DFT results

| formula | space group | case | lab value | method | remark | result |
|---|---|---|---|---|---|---|
| TaNb$_2$V$_3$N$_6$ | P$\bar{6}$m2 | substitutional C on the N site (next to 3 Nb and 3 Ta), 5.56% C | - | DFT (PBE) | - | lattice constant a 2.872 Å; lattice constant c 16.60 Å; mean distance from the doped site to its 6 nearest neighbours 2.207 Å; change in volume per atom 0.279 % |
| elemental mercury | P6/mmm | neutral Hg vacancy (14-fold site), 27-atom cell | - | DFT-LDA | - | density of states within about 0.4 eV of the Fermi level 0.250 states/eV per atom |
| chalcopyrite cadmium silicon arsenide | - | substitutional Ag on the Cd site, 1 in 8 | - | DFT (r2SCAN) | - | substitution energy 1.19 eV |
| FeNiB$_2$ | Pmn2$_1$ | (100)-oriented surface, 6.1 Å film | - | RPBE | doubtful: it includes the strain energy of another functional's geometry | surface energy 2.72 J/m² |
| MgZnO2 | R-3m | (11-20) surface, 5.9 Å film | - | DFT-LDA | - | electron affinity 4.02 eV |
| ordered Ta$_{0.75}$Nb$_{0.25}$P | C2 | - | - | DFT (PBE) | - | density 9.914 g/cm³; mean distance to the nearest neighbour 2.534 Å; lattice constant a 4.723 Å; lattice constant b 11.40 Å; lattice constant c 4.725 Å; β of the conventional cell 90.11 ° |
| ordered In$_{0.25}$Ga$_{0.75}$Se | Cm | 2D slab, 1 layer | - | PBE+D3 | - | calculated band gap 1.79 eV |
| 3R-molybdenum disulphide | R3m | 2D slab, 4 layers | MoS2 (P63/mmc): electron affinity = 4 eV | PBE+D3(BJ) | doubtful | electron affinity 4.41 eV |
| In2GaAlO6 | P-6m2 | neutral O vacancy (next to 3 Al), 30-atom cell | - | HSE06@PBE | - | calculated widest gap near the Fermi level 1.878 eV; calculated gap between filled and empty levels 0.645 eV |
| PtSn4 | Ccce | (001) surface, 12.8 Å film | PtSn4 (orthorhombic PtSn4, Ccce): work function = 4.7 eV (film, (010) face, photoemission secondary electron cut-off) | DFT (PBE) | - | work function 4.22 eV |
| Si$_2$CGe | R3m | (11$\bar{2}$0)-oriented surface, 6.7 Å film | - | PET-MAD-S 1.6 (machine-learned potential) | doubtful: the cells may differ in a second way, such as a distortion that only some of them made, so their differences needn't come from the stated change | surface energy 0.71 J/m² |
| arsenic tritelluride | C2/m | 2D slab, 1 layer | - | PBE+D3(BJ) | - | mean distance to the nearest neighbour 2.733 Å; height between the outermost atoms 6.116 Å; lattice constant a 4.001 Å; lattice constant b 9.893 Å |
| PtAs2 | - | (001) film, about 11 Å thick, with P for the outermost As | - | DFT-LDA | - | work function 5.13 eV |
| Nb$_3$CN$_2$ | P$\bar{6}$m2 | neutral C vacancy, 24-atom cell | - | DFT (r2SCAN) | - | density of states within about 0.4 eV of the Fermi level 0.298 states/eV per atom |
| wurtzite MgO | P63mc | (10-10) surface, 11.4 Å film | MgO (Fm-3m): electron affinity = 1 eV | LAK | - | electron affinity 2.38 eV |
| SrPtAs | P6$_3$/mmc | (11$\bar{2}$0)-oriented surface, 8.6 Å film | - | DFT (r2SCAN) | - | work function 3.69 eV |